## BiIn2GaO6 (space group R3)
DFT (LDA) results
calculated density: 8.203 g/cm³
average nearest-neighbor distance: 2.055 angstrom
unit cell dimension a: 5.502 angstrom
c-axis lattice parameter: 14.00 angstrom
Bi-site bond length averaged over the 6 nearest neighbours: 2.361 angstrom

## PbSi5C3Ge3 (space group Cm)
DFT (PBEsol) results
volume: 16.1 Å^3/atom

## Cd3B2Si3C2 (space group P-6m2)
PET-OMAD-S (machine-learned potential) results
remark: without LO-TO splitting
highest phonon wavenumber at q = 0 (without LO–TO splitting): 733 cm^-1

## ZrSeTe, sheet
DFT (r2SCAN) results
VBM depth below vacuum: 5.09 eV

## ScAl3C3 (space group P63/mmc), under biaxial strain of +0.75% in the (0001) plane
PET-OMAD-S (machine-learned potential) results
elastic strain energy: 1.745 meV atom⁻¹
average in-plane stress (tensile positive): 3.189 GPa

## CsRbF2 (space group P4/mmm)
DFT (PBE) results
calculated direct gap Eg,dir: 6.161 eV

## ScGaO3 (space group C2/m)
DFT (PBEsol) results
calculated direct gap Eg,dir: 4.042 eV

## Fe4CoPd (space group Pm), with the lattice vectors of Fe4CoNi
DFT (PBEsol) results
mean density of states in a window of roughly ±0.2 eV centred on EF: 0.901 states/eV per atom
spin polarization near the Fermi level: -8.16 %
maximum spin magnetic moment on a single atom: 2.521 Bohr magnetons

## Sb4S3Te3 (space group P2/m)
MACE-MPA-0+D3(BJ) (machine-learned potential) results
Hill-averaged shear modulus GH: 14.29 GPa
polycrystalline Young's modulus (Hill): 37.08 GPa

## CuSn3O4 (space group Fmm2)
PBE+D3(BJ) results
calculated energy band gap: 0.37 eV

## TiMoSe4 (space group P-6m2), uniaxially strained by +1% along [0001]
PBE+D3(BJ) results
remark: doubtful
mean density of states in a window of roughly ±0.2 eV centred on EF: 0.223 states/eV per atom

## TiW2Se6 (space group R-3)
hybrid DFT (HSE06) results
calculated energy band gap: 0.00 eV

## BaI2 (space group Fm-3m)
TPSS results
Hill-averaged shear modulus GH: 7.61 GPa
polycrystalline Young's modulus (Hill): 20.19 GPa
elastic constant C11: 37.15 GPa
elastic constant C12: 10.42 GPa
elastic constant C44: 5.13 GPa

## CoFe2Pt4Ni5 (space group Pmm2)
DFT (LDA) results
calculated density: 14.44 g/cm³
average nearest-neighbor distance: 2.530 angstrom
unit cell dimension a: 3.619 angstrom
cell length b: 3.621 angstrom
c-axis lattice parameter: 10.92 angstrom
Co-site bond length averaged over the 12 nearest neighbours: 2.537 angstrom

## NiCr2O4 (space group Imma)
revPBE results
mean density of states in a window of roughly ±0.4 eV centred on EF: 0.800 states/eV per atom
spin polarization near the Fermi level: -2.80 %
maximum spin magnetic moment on a single atom: 2.246 Bohr magnetons
experimental value: NiCr2O4 (Fddd): ordered moment = 1.83 μB (for Ni, 2 K, neutron powder diffraction)

## trigonal Te (space group P3121), under biaxial strain of -1% in the (0001) plane
PBEsol+D3(BJ) results
remark: without LO-TO splitting
highest phonon wavenumber at q = 0 (without LO–TO splitting): 126 cm^-1
experimental value: unstrained Te (crystalline tellurium, P3121): highest zone-centre phonon = 142 cm⁻¹ (Raman scattering)

## Au2AlSn (space group P-6m2), -2.25% [0001] uniaxial strain, lateral dimensions fixed
DFT (PBEsol) results
mean density of states in a window of roughly ±0.2 eV centred on EF: 0.283 states/eV per atom
avg. Fermi velocity vF: 10.87 10⁵ m/s

## MgZnSe2 (space group P3m1)
MACE-MPA-0 (machine-learned potential) results
remark: without LO-TO splitting
highest phonon wavenumber at q = 0 (without LO–TO splitting): 300 cm^-1

## Ba3VO5 (space group I4/mcm)
vdW-DF-cx results
total magnetic moment per atom: 0.11 Bohr magnetons per atom

## Li2La2Ti3O10 (space group I4/mmm), under an applied pressure of 12 GPa
DFT (PBEsol) results
harmonic mean of the directional hole effective masses: 1.259 mₑ

## Cd2OTe (space group P3m1)
RPBE results
volume: 26.3 Å^3/atom

## AlNbO4 (space group P-4m2)
DFT (PBE) results
volume: 10.1 Å^3/atom

## Ta3Nb3C2N4 (space group Pm), under biaxial strain of -1.5% in the (010) plane
DFT (PBEsol) results
mean density of states in a window of roughly ±0.4 eV centred on EF: 0.234 states/eV per atom

## nitratine (NaNO3)
HSE06@PBE results
calculated direct gap Eg,dir: 5.516 eV